Calculations on InSc3STe5 (Cm) with optB88-vdW yield a formation energy of -1.16 eV/atom. Calculations on Ta2FeIr2NiZn2 (P-4m2) with r²SCAN (remark: doubtful: it relaxed to a cell whose proportions differ from the given one's by over 8%) yield a formation energy of -0.35 eV/atom. With HSE06, we obtain for BaZnPb2 (I4/mmm) (remark: doubtful: it includes the strain energy of another functional's geometry) a formation energy of -0.29 eV/atom. Calculations on Li2HgSiSe4 (I-42m) with vdW-DF2 yield a formation energy of -0.72 eV/atom. Calculations on ZrTiVN3 (P-3m1) (P-3m1 ordered phase, 33% dissimilar pairs) with r²SCAN yield a formation energy of -1.66 eV/atom. Calculations on rubidium lead tribromide (RbPbBr3) (R-3c) with HSE06 yield a formation energy of -1.42 eV/atom. Calculations on Sc4Pd3Zn (P4/mmm) with optB88-vdW yield a formation energy of -0.84 eV/atom. With BEEF-vdW, we obtain for Mg3Y3PtCuAl (P-6) a formation energy of -0.50 eV/atom. Calculations on C6H12Bi2O8 (P-1) with LDA (remark: doubtful: it includes the strain energy of another functional's geometry) yield a formation energy of -0.67 eV/atom. Calculations on SrMg2Ni (Cmcm) with PET-OMat-S (machine-learned potential) yield a formation energy of -0.12 eV/atom. With r²SCAN, we obtain for Zn3SSe2 (P3m1) a formation energy of -0.88 eV/atom. With GGA-PBEsol, we obtain for η-TiNi3 a formation energy of -0.51 eV/atom. As measured, it has a formation enthalpy of -175 kJ/mol (solution calorimetry in liquid Al). Calculations on Ga2AlAs2P (Imm2) with r²SCAN yield a formation energy of -0.54 eV/atom. Calculations on strontium zirconium oxide (SrZrO3) (Cmcm) with r²SCAN yield a formation energy of -3.64 eV/atom. In experiments on SrZrO3 (orthorhombic perovskite, Pnma), the formation enthalpy is -1768 kJ/mol (powder, 298.15 K, emf third-law analysis combined with binary oxide data). With GGA-PBEsol, we obtain for WMo5Al2 (P-4m2) a formation energy of -0.22 eV/atom. With MACE-MPA-0 (machine-learned potential), we obtain for LiPd2Zn (Fm-3m) a formation energy of -0.57 eV/atom.